{"formula": "Ca2ZrO4", "sg": "Pbam", "xc": "GW (G0W0@r2SCAN)", "calculated band-gap energy [eV]": 6.24}
{"formula": "Ca2BN2Cl", "sg": "Pnma", "expt.": "band gap = 3.99 eV (powder, diffuse reflectance)", "xc": "HSE", "calculated band-gap energy [eV]": 4.56}